Pb2NiLi6 (P-62m, hexagonal) by MACE-MPA-0 (machine-learned potential) => bulk elastic modulus 28 GPa
double perovskite TiCa2SiO6, uniaxial strain ε = +1.2% along [001] by GGA-PBE => atomic volume 10.5 Å³ per atom; vs observed: unstrained TiCa2SiO6 (Fm-3m): volume = 10.17 Å³/atom (diffraction)
MnTiN (I-4m2, tetragonal) by r²SCAN => magnetic moment 0.96 μB per atom
CoNiSn4 (P4/mmm) by RPBE => minimum optical phonon frequency ω_min at the Γ point (imaginary modes negative) 66.63 cm^-1